According to MACE-MPA-0 (machine-learned potential), MgCdZnS3 (P63mc) has a lowest optical phonon at the zone centre (negative if imaginary) of 26.50 cm⁻¹.
According to optB86b-vdW, In4SeS2 (R-3m) (on the lattice of Bi4SeS2) has a density of states within about 0.2 eV of the Fermi level of 0.331 states/eV per atom.
At the HSE06 level, B19 WIr shows a calculated band gap of 0.00 eV.
At the r²SCAN level, Rh3Ga (Fm-3m) shows a calculated band gap of 0.00 eV.
At the PBEsol level, NpNi2Si2 (I4/mmm) (biaxially strained by +1.5% in the (110) plane) shows a lattice constant a of 3.869 Å, a mean distance to the nearest neighbour of 2.427 Å, a longest distance from Si to its first shell of neighbours of 2.410 Å and a strain normal to the (110) plane of -1.450 %. As measured, unstrained NpNi2Si2 (ThCr2Si2 type, I4/mmm) has a = 3.935, c = 9.466 Å.
According to r²SCAN, IrGe (P213) has a density of states within about 0.2 eV of the Fermi level of 0.158 states/eV per atom.
According to r2SCAN+rVV10, Pb3ZrTiRuO9 (Amm2) (biaxially strained by +1.2% in the (100) plane) has a density of states within about 0.4 eV of the Fermi level of 0.122 states/eV per atom, a spin polarisation near the Fermi level of -90.62 %, a largest spin moment on one atom of 1.216 μB, an energy relative to the unstrained cell of 2.937 meV/atom and a mean in-plane stress, positive in tension of 2.887 GPa.
At the LDA (VWN) level, 2H-YCuO2 (P63/mmc) (-4.5% biaxial strain in the (0001) plane) shows an electron effective mass of 0.65 electron masses.
According to r²SCAN, EuAgSF (P4/nmm) (remark: doubtful: it includes the strain energy of another functional's geometry) has a formation energy of -2.23 eV per atom.
According to r2SCAN+rVV10, Th2NAsO (Cm) has a formation energy of -2.58 eV per atom.
At the SevenNet-0 (machine-learned potential) level, MnFe2Zn (P4/mmm) shows a formation energy of 0.02 eV per atom.
According to TASK, indium monosulfide (InS) (Pnnm) has a hole mass (harmonic mean over directions) of 0.777 m_e.
At the HSE06 level, chalcopyrite-type zinc silicon phosphide (biaxially strained by -0.8% in the (110) plane) shows a calculated smallest direct gap of 1.916 eV, a hole mass (harmonic mean over directions) of 0.298 m_e, an energy relative to the unstrained cell of 1.525 meV/atom and a mean in-plane stress, positive in tension of -1.615 GPa. In the lab, unstrained ZnSiP2 (I-42d) shows a hole mass of 0.4 m_e (300 K, Hall effect). In the lab, unstrained ZnSiP2 (chalcopyrite, I-42d) shows a smallest direct gap of 2.98 eV (A transition, pseudodirect material).
At the MGGAC level, ZrV2N (Cmmm) (pressurized to 5 GPa) shows a density of states within about 0.2 eV of the Fermi level of 0.865 states/eV per atom and a mean Fermi velocity of 2.239 10⁵ m/s.
At the MACE-MPA-0 (machine-learned potential) level, HfVCo2B6 (C2/m) shows a formation energy of -0.63 eV per atom.
According to HSE06, InNbO4 (P2/c) (+1.5% uniaxial strain along [010], other dimensions held) has a calculated band gap of 4.74 eV.
At the SOGGA level, ScIn2S4 (Imma) shows a density of states within about 0.4 eV of the Fermi level of 0.402 states/eV per atom.
At the rev-vdW-DF2 level, ordered SnS1.5Se0.5 (P-1) (-3.6% (001) biaxial strain, out-of-plane dimension fixed) (remark: doubtful: the gap is so narrow that the bands may be inverted) shows a hole mass (harmonic mean over directions) of 0.593 m_e.
At the PBEsol level, MgPt4Ni2Pd2 (Imm2) shows a density of states within about 0.2 eV of the Fermi level of 1.229 states/eV per atom, a spin polarisation near the Fermi level of -19.03 % and a largest spin moment on one atom of 0.424 μB.
At the r²SCAN level, ordered Zn1.5Cd0.5GaNO2 (P1) (uniaxially strained by -0.75% along [100]) shows a longest distance from N to its first shell of neighbours of 2.174 Å and a mean transverse strain of 0.224 %.
According to r²SCAN, Nb3MoC4 (R-3m) has an elastic constant C33 of 552.2 GPa, an elastic constant C44 of 238.7 GPa, a Poisson's ratio (Hill average) of 0.233, a longitudinal speed of sound in a polycrystal of 8.653 km/s, a transverse speed of sound in a polycrystal of 5.103 km/s and an elastic Debye temperature of 756.5 K.
At the PBEsol level, Sc2SbPO6 (R3m) shows a formation energy of -2.54 eV per atom.
According to HSE06+D3(BJ), zinc telluride (ZnTe) (P-3m1) has a volume of 26.6 Å³ per atom. When ZnTe (F-43m) is measured, the volume is 28.22 Å³/atom (diffraction).
At the rVV10 level, Mo2VReS8 (Imm2) shows a calculated band gap of 0.51 eV.